[r2SCAN] monoclinic Ta5In (C2/m): density of states within about 0.4 eV of the Fermi energy = 0.794 states/eV per atom
[vdW-DF-cx] hexagonal V4AlC2P (P-6m2): density of states within about 0.4 eV of the Fermi energy = 0.510 states/eV per atom
[HSE06] Ni6TiSi4 (P-6m2): calculated E_gap = 0.00 eV
[PBEsol] LaAuGe, (11-20)-cut slab, ≈9-Å-thick layer with the outermost Au substituted by Cu, indices in the ordered crystal's lattice basis: average distance from each atom to its closest neighbor = 2.631 angstrom, thickness d from the bottommost to the topmost atom = 6.755 angstrom, shortest interatomic distance between a substituted site and the remainder of the film = 2.354 angstrom
[HSE06] tetragonal Sr2SnO4 (P42/ncm), molybdenum replacing tin (MoSn), substituted fraction x = 1/4: calculated width of the largest electronic gap close to E_F = 1.936 eV, calculated energy separation between the highest filled and lowest empty states = 1.780 eV, total spin magnetic moment of the cell = 2 μ_B [observed: undoped Sr2SnO4 (Cmce): optical gap 4.6 eV (roughly, at an unstated temperature, by optical absorption)]
[r²SCAN+rVV10] hexagonal graphite (C), aluminum substitutional (AlC) (site 1 of 2), substituted fraction x = 1/48 (remark: doubtful: the moment doesn't fit the electron count, so bands are partly filled on this k-mesh): total spin magnetic moment of the cell = 0.778 μ_B, largest single-site spin moment (m_max) = 0.051 μ_B
[HSE06] trigonal CoAs2O6 (P-31m) (remark: not the ground state): calculated E_gap = 4.13 eV
[TM] rhombohedral Ta3C2 (R-3c), (10-11) face, film 9.0 angstroms in thickness (remark: doubtful: it includes the strain energy of another functional's geometry): surface energy = 3.76 J/m²
[PBEsol] orthorhombic Ca6Zn5Sn (Immm), (001) face, film 7.7 angstroms in thickness: calculated E_gap = 0.00 eV
[PBEsol] ScMnPt2 (I4/mmm), (100) surface, 6.1 Å film: surface energy = 1.83 J/m²
[PBEsol] tetragonal Ti2CrRh (P4/mmm), neutral vacant chromium site (VCr), 32-atom supercell: density of states within about 0.4 eV of the Fermi energy = 0.910 states/eV per atom
[r2SCAN] monoclinic Pt2Cu3 (C2/m), neutral vacant copper site (VCu) (site 2 of 2), 30-atom supercell: density of states within about 0.4 eV of the Fermi energy = 0.608 states/eV per atom
[HSE06] trigonal CoCu3Al6 (P3m1): density of states within about 0.2 eV of the Fermi energy = 0.146 states/eV per atom
[r2SCAN] orthorhombic TaNb2Ru5 (Pbam), (100) face, film 5.4 angstroms in thickness: surface energy = 2.94 J/m²
[r²SCAN+rVV10] L21 TiNi2Sn: calculated E_gap = 0.00 eV [observed: band gap 0 eV (Heusler, a metal, no gap)]
[LDA] orthorhombic Mg2YAg (Imm2): density of states within about 0.4 eV of the Fermi energy = 0.576 states/eV per atom
[BEEF-vdW] CaIrGaAl (R3m), (11-20) surface, 17.1 Å film (remark: doubtful: it includes the strain energy of another functional's geometry): surface energy = 1.19 J/m²
[HSE06] hexagonal Mn4AuC2As (P-6m2), (11-20) face, film 7.4 angstroms in thickness: magnetic moment per atom = 1.67 μB/atom
[HSE06] tetragonal Sc3Ru2Ni (P4/mmm), neutral interstitial hydrogen atom (H_i), 24-atom supercell: density of states within about 0.4 eV of the Fermi energy = 0.322 states/eV per atom
[r2SCAN] TaVWSi6 (Fmm2), (010) surface, 11.9 Å film: density of states within about 0.2 eV of the Fermi energy = 0.476 states/eV per atom
[HSE06] rhombohedral PdAu8Zn6 (R-3) (remark: doubtful): density of states within about 0.4 eV of the Fermi energy = 0.238 states/eV per atom
[HISS] NbPt2 (I4/mmm), (110) surface, 9.6 Å film (remark: doubtful: it includes the strain energy of another functional's geometry): surface energy = 2.04 J/m²
[HSE06] Mg3Ir2RhIn3 (P-62m), (10-10) surface, 19.9 Å film: calculated E_gap = 0.00 eV
[r²SCAN+rVV10] LaCu2GeSi (I4mm), Al substituting for Si, 1 in 5: density of states within about 0.4 eV of the Fermi energy = 0.301 states/eV per atom
[MS-B86bl] cubic ZrS2 (Fd-3m), (001) face, film 5.1 angstroms in thickness: valence band maximum below the vacuum level = 6.02 eV [observed: ZrS2 (P-3m1): ionisation energy 6.9 eV (single crystal, (001) face, photoemission threshold)]
[r2SCAN] tetragonal Pt4NiAu (P4/mmm), neutral vacant nickel site (VNi), 24-atom supercell: average outward relaxation of the first-neighbor shell around the defect = -0.031 angstrom, largest displacement of a host atom = 0.050 angstrom
[TASK] tetragonal NbPd (P4/mmm), (110) face, film 11.8 angstroms in thickness: density of states within about 0.2 eV of the Fermi energy = 0.788 states/eV per atom
[PET-OMat-S (machine-learned potential)] CaNi4Ga6 (P-6m2): mean atomic volume = 15.2 Å³ per atom
[HSE06] NiAuIn2, (11-20)-cut slab, film thickness ~8 Å: workfunction = 4.19 eV
[SevenNet-0 (machine-learned potential)] Cs2RuF2Br4 (I4/mmm) (remark: doubtful: it relaxed to a cell whose proportions differ from the given one's by over 8%): heat of formation = -1.50 eV atom⁻¹
[SCAN] BaMgPt2In (I-4m2): density of states within about 0.4 eV of the Fermi energy = 0.455 states/eV per atom
[r2SCAN] rhombohedral Ti5Ga2N3 (R-3m), neutral vacant titanium site (VTi) (site 3 of 3), 40-atom supercell: density of states within about 0.4 eV of the Fermi energy = 0.405 states/eV per atom